DFT results

Experiment gives unstrained SnSe (Pnma) a smallest direct gap of 1.3 eV (bulk). Calculations on rock salt tin selenide (space group Fm-3m) (-1.2% biaxial strain in the (110) plane) with LDA (remark: doubtful: the gap is so narrow that the bands may be crossed or inverted) yield a theoretical smallest direct gap of 0.071 eV.
Calculations on a sheet of Hf2SSe3 with HSE06@PBE yield a theoretical smallest direct gap of 1.380 eV.
Calculations on ordered ZnS0.5Se0.5 (space group P3m1) (at 2 GPa) with HSE06 yield a theoretical smallest direct gap of 2.845 eV.
In experiments on unstrained Si3N4 (cubic spinel, Fd-3m), the band gap is 4.8 eV (powder, soft X-ray absorption and emission spectroscopy). With PBE0@PBE, we obtain for willemite-II Si3N4 (space group I-43d) (+3% biaxial strain in the (111) plane) a theoretical smallest direct gap of 5.754 eV.
With HSE06@PBE, we obtain for AlInS3 (space group C2/m) a theoretical smallest direct gap of 2.057 eV.
Calculations on Al2NP (space group P3m1) (+2% biaxial strain in the (0001) plane) with HSE06 yield a theoretical smallest direct gap of 0.401 eV.
In the lab, Se (P3121) shows a smallest direct gap of 1.95 eV (at an unstated temperature). With LDA, we obtain for Se (selenium) (space group P3_121) a theoretical smallest direct gap of 0.406 eV.
With mBJ, we obtain for ZnTeO4 (space group Pnma) a theoretical smallest direct gap of 2.870 eV.
Calculations on InVO4 (indium vanadate) (space group I4_1/a) (on the lattice of LuVO4) with rSCAN yield a theoretical smallest direct gap of 2.043 eV.
Calculations on Mg2TiSiO6 (space group R3) (-2% uniaxial strain along [1-100]) with RPBE yield a theoretical smallest direct gap of 3.365 eV.
Calculations on GeSi7 (space group Pm) with PBE0@PBE yield a theoretical smallest direct gap of 1.565 eV.
Calculations on Hf2LaNaO6 (space group P4/mmm) (at 9 GPa) with PBE0@PBE yield a theoretical smallest direct gap of 6.306 eV.